DFT results

NiAlO3 in R-3
functional: DFT (PBEsol)
second-order elastic constant C44: 38.55 GPa
largest atomic spin magnetic moment: 0.788 μB

tetragonal YLiS2 in #141, +0.8% isotropic strain within the (001) plane
functional: SevenNet-l3i5 (machine-learned potential)
atomic volume: 21.0 Å³/atom

rhombohedral HfBi2PbO6 in #146
functional: B3PW91
calculated minimum direct band gap: 3.958 eV

orthorhombic Na2KH3 in #71
functional: hybrid DFT (HSE06)
calculated minimum direct band gap: 4.069 eV

tetragonal CuAsN2 in #122, lattice fixed to that of CuPN2
functional: DFT (r2SCAN)
average nearest-neighbor distance: 1.799 Å
mean As-site bond distance (CN = 4): 1.747 Å

rhombohedral double perovskite TaBiBa2O6
functional: AM05
calculated electronic band gap: 2.52 eV
lab value: TaBiBa2O6 (R-3): band gap = 3.2 eV (film, 40 nm, optical absorption)

monoclinic AuCuF4 in #12
functional: rVV10
magnetization M: 0.00 μ_B/atom

full-Heusler GaCo2Hf, -3% strain applied along the [111] axis
functional: AM05
atomic volume: 12.9 Å³/atom

tetragonal Zn6CuHf in #123
functional: DFT (PBEsol)
atomic volume: 14.3 Å³/atom

monoclinic Al2RbKSe4 in #6
functional: DFT (r2SCAN)
electron effective mass: 0.31 m_0

rhombohedral BiSc2NaO6 in #146, under an applied pressure of 8 GPa
functional: hybrid DFT (HSE06)
remark: without LO-TO splitting
highest optical phonon frequency at Γ: 701 1/cm

Zr3InC in Pm-3m
functional: DFT (LDA)
atomic volume: 18.0 Å³/atom

rhombohedral Mg2STe in #160, +3% isotropic strain within the (0001) plane
functional: TASK
calculated minimum direct band gap: 3.832 eV

cubic ZrSr6O8 in #225, uniaxial strain ∥ [111]: +4.5%, transverse dimensions constant
functional: DFT (PBEsol)
calculated minimum direct band gap: 3.562 eV

monoclinic SnGaTi4 in #12
functional: DFT (r2SCAN)
calculated electronic band gap: 0.00 eV

tetragonal GaIr2Ti in #139
functional: DFT (PBEsol)
Debye characteristic temperature from elastic data: 381.3 K

cubic Ga2Sc6N in #225, under biaxial strain of +1% in the (001) plane, other dimensions fixed
functional: DFT (r2SCAN)
calculated electronic band gap: 0.00 eV

In4TeN3 in Pm-3m
functional: PET-OMAD-S (machine-learned potential)
Debye characteristic temperature from elastic data: 343.9 K

Cd4S2SeTe in I-42m
functional: DFT (PBEsol)
formation enthalpy: -0.54 eV/atom

CdHg3Se2Te2 in Cmm2
functional: DFT (r2SCAN)
theoretical density: 7.214 g/cm³
average nearest-neighbor distance: 2.722 Å
unit-cell edge length a: 9.029 Å
b-axis lattice constant: 9.031 Å
unit cell dimension c: 6.365 Å
mean Cd-site bond distance (CN = 4): 2.753 Å

cubic ZrMg6O8 in #225
functional: DFT (r2SCAN)
remark: doubtful
hole conductivity effective mass (directional harmonic mean): 2.026 m_0

monoclinic MgSr5O6 in #12, +3% isotropic strain within the (100) plane
functional: DFT (PBEsol)
atomic volume: 16.2 Å³/atom

Hf2Pt2S2Te5Se in Cm
functional: DFT (PBEsol)
bulk modulus: 43 GPa

trigonal MoBaSbO6 in #149
functional: DFT (PBEsol)
lowest optical phonon frequency at Γ (imaginary shown as negative): 82.42 1/cm